Calculated properties

| compound | symmetry | system | method | cell volume per atom [A^3/atom] | expt. |
|---|---|---|---|---|---|
| LaCuZnGa2 | I-4m2 | - | HSEsol | 19 | - |
| Mo2IrRh | Cmmm | - | GGA-PBEsol | 14 | - |
| Mo2B3 | Imm2 | - | HSE12s | 9 | - |
| VRh | Pm-3m | - | LDA | 13 | VRh (P4/mmm): volume 13.58 Å³/atom (diffraction) |
| Fe2CrCSn | P4/mmm | +3% uniaxial strain along [001] | PET-OMat-S (machine-learned potential) | 12 | - |
| Pb3HgSnS5 | R3m | - | GGA-PBEsol | 24 | - |
| SrAg2S2 | I41/amd | +1% uniaxial strain along [110] | PET-OMat-S (machine-learned potential) | 25 | - |
| Zr2PdAl3 | R-3m | +1.5% [1-100] uniaxial strain | PET-OMat-S (machine-learned potential) | 18 | - |
| B2NP | P3m1 | at 16 GPa | HSE | 8 | - |
| BaNi2Ge2 | Fmmm | - | GGA-PBEsol | 19 | - |
| Nb3Co2Cu | P-3m1 | +1% [11-20] uniaxial strain | HISS | 14 | - |
| MnAl2Si | P63/mmc | - | WC | 14 | - |
| SrLaAg2Bi2 | P-3m1 | - | r²SCAN+SOC | 29 | - |
| MnP-type NiSi | Pnma | +3% biaxial strain in the (001) plane | LAK | 13 | unstrained NiSi (Pnma): volume 12.15 Å³/atom (diffraction) |
| bulk Janus 3R-MoSSe | - | under 6 GPa pressure | HSE06+D3(BJ) | 16 | - |
| Ba2LuAsO6 | Fm-3m | - | GGA-PBEsol | 13 | - |